Simulation summary

AgSbSn₂ (P4/mmm, #123)
functional: DFT (r2SCAN)
volume: 24.5 A^3/atom

full-Heusler AlFe₂Ta (Fm-3m, #225), pressure: 8 GPa
functional: DFT (r2SCAN)
volume: 12.2 A^3/atom

HfMoC (Fmmm)
functional: DFT (PBEsol)
volume: 12.7 A^3/atom

NaBGeO4 (I-4)
functional: hybrid DFT (HSE06)
volume: 11.5 A^3/atom

ScAgSO₅ (C2/c, #15)
functional: DFT (r2SCAN)
volume: 13.1 A^3/atom

Ag₂Sb₂O₇ (C2/m, #12)
functional: DFT (r2SCAN)
volume: 14.7 A^3/atom

InB₃Sb₂As₂ (Amm2, #38), under biaxial strain of -1.5% in the (001) plane
functional: TM
remark: doubtful: it relaxed to a cell whose proportions differ from the given one's by over 8%
volume: 18.4 A^3/atom

Cu2HgSnSTe3 (Cm), at 1.5 GPa
functional: DFT (r2SCAN)
volume: 27.1 A^3/atom

InNi₂Zn (P4/mmm, #123)
functional: DFT-LDA
volume: 12.8 A^3/atom

HfSTe (P6₃mc, #186)
functional: DFT-LDA
volume: 24.5 A^3/atom

FeTe (Fm-3m, #225)
functional: OFR2
remark: not the ground state
volume: 20.0 A^3/atom
expt.: FeTe (P63/mmc): volume = 17.67 Å³/atom (diffraction)

Sn₂Nb₃Hf (Amm2, #38)
functional: hybrid DFT (HSE06)
volume: 19.5 A^3/atom